1. Ta4Nb4NiPd3 in I4mm: DFT-r2SCAN average volume per atom 16.6 Å3/atom
2. Zn2Hg2Se2STe in Pm: Stillinger-Weber (force field) average volume per atom 25.9 Å3/atom
3. ordered Sc0.5Al0.5N in P2/m: DFT-r2SCAN average volume per atom 9.9 Å3/atom
4. KRbI2BrCl in P1: DFT-r2SCAN average volume per atom 41.8 Å3/atom
5. ordered In0.5Al0.5Zn in P4/mmm: DFT-PBEsol average volume per atom 17.5 Å3/atom
6. WS3 in Pmma: DFT-PBEsol average volume per atom 28.1 Å3/atom
7. SrCaCdAsSb in Cmc21: SevenNet-0+D3(BJ) (machine-learned potential) average volume per atom 28.3 Å3/atom
8. CsKCa2As2 in P4mm: DFT-PBEsol average volume per atom 34.2 Å3/atom
9. Li3H2At in I4/mmm: r²SCAN+D3(BJ) average volume per atom 14.8 Å3/atom
10. ScSn in Cmcm: PET-OMAD-S (machine-learned potential) average volume per atom 22.9 Å3/atom
11. TaMoS3Te in P3m1, +2% biaxial strain parallel to (0001): HSE06+D3(BJ) average volume per atom 19.4 Å3/atom
12. TiRuCoGa in F-43m: DFT-PBEsol average volume per atom 12.8 Å3/atom
13. ZrCo2P2 in P-3m1, P = 3 GPa: DFT-r2SCAN average volume per atom 13.7 Å3/atom
14. CaMn2As2 in P-3m1, +1% biaxial strain parallel to (0001): DFT-HSE06 (remark: not the ground state) average volume per atom 23.3 Å3/atom
15. Ba2TiSnO6 in Amm2: rigid-ion Morse (force field) (remark: doubtful) average volume per atom 13.4 Å3/atom
16. hexagonal close-packed Ti: HSE12 average volume per atom 17.1 Å3/atom; vs experiment: volume = 17.64 Å³/atom (diffraction)
17. HfW2O8 in P-3m1, -1.6% biaxial strain parallel to (0001): rVV10 average volume per atom 16.4 Å3/atom
18. In3GaP2Sb2 in R3m, +1.2% biaxial strain in the (0001) plane: DFT-PBEsol average volume per atom 28.8 Å3/atom
19. Pd2Au2Al in I4/mmm: DFT-r2SCAN average volume per atom 15.6 Å3/atom
20. ordered Ga0.25Al0.75N in R-3m, -3% biaxial strain parallel to (0001): DFT-PBEsol average volume per atom 8.1 Å3/atom
21. InGaAl2P4 in P-42m: DFT-PBEsol average volume per atom 21.5 Å3/atom
22. YAuSi in P-6m2: DFT-r2SCAN (remark: doubtful: it relaxed to a cell whose proportions differ from the given one's by over 8%) average volume per atom 20.8 Å3/atom; vs experiment: YAuSi (P63mc): volume = 20.03 Å³/atom (diffraction)
23. Cd3ZnSe2Te2 in P3m1: DFT-r2SCAN average volume per atom 30.3 Å3/atom
24. TaNbSiC3 in P3m1: DFT-HSE06 average volume per atom 12.8 Å3/atom
25. BaMgSi3 in I-4m2: HISS average volume per atom 22.2 Å3/atom
26. RuPdAl2 in Fm-3m: revTPSS average volume per atom 13.5 Å3/atom
27. AgTlS2 in P-4m2: MACE-MPA-0+D3(BJ) (machine-learned potential) average volume per atom 25.3 Å3/atom
28. Hg2Mg2Se3Te in P-4m2, +1.6% biaxial strain parallel to (100): DFT-HSE06 average volume per atom 29.8 Å3/atom
29. K2Se in Fdd2: DFT-r2SCAN average volume per atom 35.8 Å3/atom; vs experiment: K2Se (Fm-3m): volume = 37.69 Å³/atom (diffraction)
30. Y2AlInO6 in Cm, -1% biaxial strain parallel to (100): r²SCAN+rVV10 average volume per atom 12.5 Å3/atom
31. Si2GeSn in R3m, at 8 GPa: DFT-PBEsol average volume per atom 21.8 Å3/atom
32. VMo3Cu4Al4 in I4mm, P = 8 GPa: DFT-r2SCAN average volume per atom 13.3 Å3/atom